crystal & symmetry & case & method & remark & result & experiment \\
\hline
monoclinic AgF$_{8}$FeRb$_{4}$ & C2/m, No. 12 & -1% [010] uniaxial strain & PBEsol & not the ground state & lattice parameter along the a axis 14.53 Å; lattice constant b 4.191 Å; unit-cell edge length c 8.805 Å; crystallographic density D$_{x}$ 4.279 g/cm^3; average distance from each atom to its closest neighbor 2.267 Å; maximum first-shell bond length around iron 2.095 Å & - \\
trigonal NbSe$_{3}$TeW & P3m1, No. 156 & - & rVV10 & - & lattice parameter along the a axis 3.483 Å; unit-cell edge length c 13.43 Å; crystallographic density D$_{x}$ 7.544 g/cm^3; average distance from each atom to its closest neighbor 2.645 Å & - \\
Na2CO3 & C2/m & +1.5% biaxial strain in the (001) plane & PBE & - & lattice parameter along the a axis 9.093 Å; lattice constant b 5.420 Å; unit-cell edge length c 6.062 Å; crystallographic density D$_{x}$ 2.413 g/cm^3; average distance from each atom to its closest neighbor 1.695 Å; shortest center-to-vertex distance in the O coordination polyhedron 1.302 Å & Na2CO3 (C2/m): a = 8.92, b = 5.245, c = 6.05 Å (single crystal, 295 K, single-crystal X-ray diffraction, on the paper's own axes); unstrained Na2CO3 (C2/m): density 2.533 g/cm³ \\
tetragonal AlCoRuSn & P4mm, No. 99 & under biaxial strain of +1% in the (001) plane & PBE & - & lattice parameter along the a axis 3.131 Å; unit-cell edge length c 5.960 Å; crystallographic density D$_{x}$ 8.688 g/cm^3; average distance from each atom to its closest neighbor 2.640 Å; shortest center-to-vertex distance in the Ru coordination polyhedron 2.629 Å; maximum first-shell bond length around ruthenium 3.131 Å & - \\
monoclinic ordered ScAl$_{0.5}$Ga$_{1.5}$P$_{3}$ & Cm, No. 8 & at 1.5 gigapascals & PBE & - & lattice parameter along the a axis 11.44 Å; lattice constant b 5.163 Å; unit-cell edge length c 7.561 Å; crystallographic density D$_{x}$ 3.874 g/cm^3; average distance from each atom to its closest neighbor 2.419 Å; mean distance d$_{avg}$ of the 5 nearest atoms from the P site 2.564 Å & - \\
NbWSe4 & P-6m2 & -3.6% biaxial strain in the (0001) plane & PBE+D3(BJ) & - & lattice parameter along the a axis 3.227 Å; unit-cell edge length c 12.84 Å; crystallographic density D$_{x}$ 8.499 g/cm^3; average distance from each atom to its closest neighbor 2.543 Å; shortest center-to-vertex distance in the W coordination polyhedron 2.525 Å; maximum first-shell bond length around tungsten 2.525 Å & - \\
Ge2Si3C5 & P3m1 & -1.5% biaxial strain in the (0001) plane & PBE & - & lattice parameter along the a axis 3.111 Å; unit-cell edge length c 12.98 Å; crystallographic density D$_{x}$ 4.420 g/cm^3; average distance from each atom to its closest neighbor 1.907 Å; shortest center-to-vertex distance in the Ge coordination polyhedron 1.931 Å; maximum first-shell bond length around germanium 2.005 Å & - \\
orthorhombic silicon carbide (SiC) & Pmma, No. 51 & - & r2SCAN & - & lattice parameter along the a axis 3.011 Å; lattice constant b 3.107 Å; unit-cell edge length c 9.102 Å; crystallographic density D$_{x}$ 3.128 g/cm^3; average distance from each atom to its closest neighbor 1.837 Å; shortest Si nearest-neighbor distance 1.863 Å & SiC (6H, P63mc): density 3.22 g/cm³ (ceramic, 298 K, hot-pressed SiC-N grade, minor sintering additives, about 0.6 wt% O) \\
trigonal Li$_{17}$Ni$_{3}$Sn$_{6}$ & P31m, No. 157 & - & PBE & - & lattice parameter along the a axis 7.753 Å; unit-cell edge length c 8.445 Å & - \\
monoclinic ordered Sn$_{0.5}$GeSi$_{1.5}$N$_{4}$ & Pm, No. 6 & under biaxial strain of -2.4% in the (010) plane & PBE & - & lattice parameter along the a axis 7.672 Å; lattice constant b 3.096 Å; unit-cell edge length c 7.804 Å; crystallographic density D$_{x}$ 4.666 g/cm^3; average distance from each atom to its closest neighbor 1.780 Å; shortest center-to-vertex distance in the Sn coordination polyhedron 1.974 Å & - \\
Hf2V2Si3Ge & Pm & +1.6% biaxial strain in the (001) plane & r2SCAN & - & lattice parameter along the a axis 5.126 Å; lattice constant b 3.695 Å; unit-cell edge length c 7.019 Å; crystallographic density D$_{x}$ 8.183 g/cm^3; average distance from each atom to its closest neighbor 2.516 Å; shortest center-to-vertex distance in the V coordination polyhedron 2.515 Å & - \\
rhombohedral silver indium telluride (AgInTe$_{2}$) & R3m, No. 160 & - & PBE & - & lattice parameter along the a axis 4.662 Å; unit-cell edge length c 22.46 Å; crystallographic density D$_{x}$ 5.630 g/cm^3; average distance from each atom to its closest neighbor 2.801 Å; shortest Ag nearest-neighbor distance 2.749 Å & AgInTe2 (chalcopyrite, I-42d): density 6.05 g/cm³ (298 K) \\
monoclinic Ni$_{5}$S$_{8}$ & C2/m, No. 12 & under biaxial strain of +1% in the (001) plane & PBE & - & lattice parameter along the a axis 10.22 Å; lattice constant b 6.847 Å; unit-cell edge length c 7.653 Å; crystallographic density D$_{x}$ 4.461 g/cm^3; average distance from each atom to its closest neighbor 2.270 Å; shortest center-to-vertex distance in the Ni coordination polyhedron 2.217 Å & - \\
wurtzite gallium antimonide & P6$_{3}$mc, No. 186 & - & PBE & - & lattice parameter along the a axis 4.380 Å; unit-cell edge length c 7.219 Å; crystallographic density D$_{x}$ 5.301 g/cm^3; average distance from each atom to its closest neighbor 2.688 Å; shortest Ga nearest-neighbor distance 2.688 Å & GaSb (F-43m): density 5.6137 g/cm³ (single crystal, 298 K) \\
tetragonal ordered Hf$_{0.25}$Zr$_{0.25}$Ti$_{0.5}$O$_{2}$ & P422, No. 89 & - & PBE & - & lattice parameter along the a axis 5.110 Å; unit-cell edge length c 4.904 Å; crystallographic density D$_{x}$ 6.399 g/cm^3; average distance from each atom to its closest neighbor 1.931 Å & - \\
tetragonal CoS$_{3}$Sb & P4mm, No. 99 & - & PBEsol & - & lattice parameter along the a axis 4.178 Å; unit-cell edge length c 5.324 Å; crystallographic density D$_{x}$ 4.947 g/cm^3; average distance from each atom to its closest neighbor 2.266 Å; shortest center-to-vertex distance in the Sb coordination polyhedron 2.674 Å; maximum first-shell bond length around antimony 2.674 Å & - \\